DFT results

formula & symmetry & system & functional & result & measured \\
\hline
Cu2InGaTe4 & I-4 & - & DFT-PBE & volume 30.5 Å³ per atom & - \\
VHfS2Se2 & - & two-dimensional structure, uniaxial Δa/a_0 = +2%, with a the shortest lattice vector & MACE-MPA-0 (machine-learned potential) & energy relative to the unstrained cell 2.657 meV/atom; uniaxial stress, positive in tension 1.155 N/m & - \\
cubic perovskite SrTaO3 & Pm-3m & - & DFT-PBEsol & density 8.069 g/cm³; mean distance to the nearest neighbour 2.179 Å; lattice constant a 4.024 Å; mean distance from the Ta site to its 6 nearest neighbours 2.012 Å & SrTaO3 (Pm-3m): a = 4.05 Å (film, 74 nm, FFT of cross-sectional TEM image) \\
fluorite-type PtIn2 & - & - & DFT-PBE & bulk modulus 91 GPa & - \\